Simulation summary

Mg$_4$Pt$_2$InAl [P$\bar{6}$m2] | PET-OMAD-S (machine-learned potential) | G$_H$ 39.24 GPa | Hill Young's modulus E$_H$ 102.8 GPa | C$_{11}$ 165.4 GPa | C$_{12}$ 97.50 GPa | C$_{13}$ 38.91 GPa | C$_{33}$ 144.7 GPa
In4AlGaP2Sb4 [P1] | PBEsol | ΔH$_f$ -0.13 eV/atom
TiO$_2$ [Pmmn] | PBEsol | V/N 11.6 Å³/atom [experiment: TiO2 (P42/mnm): volume 10.39 Å³/atom (diffraction)]
HfZrSi$_2$O$_8$ [I$\bar{4}$], under biaxial strain of -1.2% in the (001) plane | AM05 | calculated direct band gap 4.566 eV
YGa3Al2 [P-3m1] | r2SCAN | ΔH$_f$ -0.34 eV/atom
FeNi$_3$ [I4/mmm] | MACE-MPA-0 (machine-learned potential) | ω$_{max}$(Γ) of the simulation cell 255.2 cm^-1
Fr2ScInI6 [Fm-3m] | DD-RSH-CAM | calculated direct band gap 3.595 eV
AlInSbBi [Pmm2] | HSE06 | calculated energy band gap 0.16 eV
Ga$_4$AlPSb$_4$ [R3m] | AM05 | ΔH$_f$ -0.13 eV/atom
CdFe2SiP [I4mm] | r2SCAN-L (remark: doubtful: the average over energy may be far from the value at the Fermi level itself, and can even change the other way) | electronic density of states near the Fermi level (within about 0.2 eV) 0.837 states/eV per atom
PtAg$_3$ [Pm$\bar{3}$m], uniaxial strain ∥ [001]: +1% | HISS | calculated energy band gap 0.00 eV
TiIr$_7$ [Fm$\bar{3}$m], under biaxial strain of -2% in the (001) plane | PET-OMat-S (machine-learned potential) | V/N 14.2 Å³/atom
SrCu$_2$GeSi [I4mm], same cell size and shape as SrAg$_2$GeSi | r2SCAN | out-of-plane (c-axis) ρλ product 11.37 10⁻¹⁶ Ω m²
W$_2$RuAg [Cmmm] | PBEsol | electronic density of states near the Fermi level (within about 0.2 eV) 0.630 states/eV per atom | G$_H$ 120.7 GPa | Hill Young's modulus E$_H$ 316.9 GPa | directionally averaged bare plasma frequency 5.918 eV | directionally averaged resistivity–mean free path product 8.977 10⁻¹⁶ Ω m² | Poisson's ratio (Voigt–Reuss–Hill average) 0.312
Ga2STe2 [Cc] | r2SCAN | unit cell dimension a 12.29 Å | unit-cell edge length b 6.990 Å | cell length c 7.955 Å | crystal density 4.829 g/cm³ | average nearest-neighbor distance 2.397 Å | β (conventional cell) 120.8 degrees
GeSiO4 [I41md], -2% uniaxial strain along [110] | r2SCAN | unit cell dimension a 6.049 Å | cell length c 5.560 Å | crystal density 5.380 g/cm³ | average nearest-neighbor distance 1.784 Å | minimum distance from O to its nearest neighbors 1.760 Å | longest O–neighbour distance in the first coordination sphere 1.873 Å